{"compound": "LaY4As5", "space_group": "R-3m", "method": "HSEsol", "theoretical energy gap [eV]": 0.00}
{"compound": "ordered WSe0.25Te1.75", "space_group": "Pm", "system": "+3% equibiaxial strain in (001), other strain components zero", "method": "PBE+D3(BJ)", "theoretical energy gap [eV]": 0.00}
{"compound": "Li2MnN2", "space_group": "P-3m1", "system": "+1.5% axial strain along [1-100] at fixed cross-section", "method": "LAK", "theoretical energy gap [eV]": 1.16}
{"compound": "Sc2InYN4", "space_group": "P2/m", "method": "DFT (LDA)", "theoretical energy gap [eV]": 0.73}
{"compound": "hcp Zn", "space_group": "P63/mmc", "system": "under uniaxial strain of -1% in the [0001] direction", "experiment": "unstrained Zn (P63/mmc): band gap 0 eV (a metal, no gap)", "method": "TPSS", "theoretical energy gap [eV]": 0.00}
{"compound": "ordered LaGa0.5In0.5O3", "space_group": "R-3", "method": "HSEsol", "theoretical energy gap [eV]": 4.61}
{"compound": "Si2GeN4", "space_group": "P1", "system": "under uniaxial strain of -0.5% in the [010] direction", "method": "HSE06@PBE", "theoretical energy gap [eV]": 5.27}
{"compound": "Al2AsPO8", "space_group": "P222", "method": "HSE06@PBE", "theoretical energy gap [eV]": 5.37}
{"compound": "AuAg3Sn4", "space_group": "P2/m", "method": "vdW-DF2", "theoretical energy gap [eV]": 0.00}
{"compound": "GeO2", "space_group": "C2221", "experiment": "GeO2 (rutile, P42/mnm): band gap 4.68 eV (10 K, optical absorption)", "method": "DFT (r2SCAN)", "theoretical energy gap [eV]": 4.15}
{"compound": "In3AlP3As", "space_group": "R3m", "method": "B3LYP", "theoretical energy gap [eV]": 1.79}
{"compound": "HfSnS4", "space_group": "P3m1", "system": "(0001) in-plane biaxial strain of +1%", "method": "PBE0", "theoretical energy gap [eV]": 2.56}
{"compound": "W4CS", "space_group": "I-4m2", "method": "AM05", "theoretical energy gap [eV]": 0.00}
{"compound": "RbAgO", "space_group": "P4/nmm", "system": "on the lattice of RbKO", "method": "hybrid DFT (HSE06)", "theoretical energy gap [eV]": 1.52}
{"compound": "Ta2Nb3N5", "space_group": "C2/m", "system": "at 8 GPa", "method": "DFT (r2SCAN)", "theoretical energy gap [eV]": 0.00}
{"compound": "P2SiWO8", "space_group": "Pm", "method": "PBE0@PBE", "theoretical energy gap [eV]": 2.97}
{"compound": "ordered Ba0.5Sr0.5Hf0.5Zr0.5O3", "space_group": "Pmmm", "system": "+0.75% [001]/[010] shear strain", "method": "DFT-PBE", "remark": "doubtful: the cells may differ in a second way, such as a distortion that only some of them made, so their differences needn't come from the stated change", "theoretical energy gap [eV]": 3.37}
{"compound": "NaLiNbO2", "space_group": "P3m1", "system": "external pressure of 7.5 GPa", "method": "DFT-PBE", "theoretical energy gap [eV]": 0.00}
{"compound": "YNi2B2C", "space_group": "I4/mmm", "system": "(110) in-plane biaxial strain of -1.5%", "experiment": "unstrained YNi2B2C (I4/mmm): band gap 0 eV (a metal, no gap)", "method": "DFT-PBEsol", "theoretical energy gap [eV]": 0.00}
{"compound": "ordered LaTa0.5Nb0.5O4", "space_group": "P2", "system": "under uniaxial strain of +0.5% in the [001] direction", "method": "PBE0", "theoretical energy gap [eV]": 5.83}
{"compound": "rhombohedral BiFeO3", "system": "(0001) in-plane biaxial strain of -0.75%", "method": "hybrid DFT (HSE06)", "theoretical energy gap [eV]": 3.33}
{"compound": "PdPtTe2", "space_group": "P-3m1", "system": "under uniaxial strain of +2.4% in the [1-100] direction", "method": "TPSS", "theoretical energy gap [eV]": 0.00}
{"compound": "CaF2", "space_group": "P42/mnm", "experiment": "CaF2 (Fm-3m): band gap 12.5 eV", "method": "HSE06@PBE", "theoretical energy gap [eV]": 8.92}
{"compound": "BeCd2ZnSe4", "space_group": "Pm", "method": "HSE06@PBE", "theoretical energy gap [eV]": 1.74}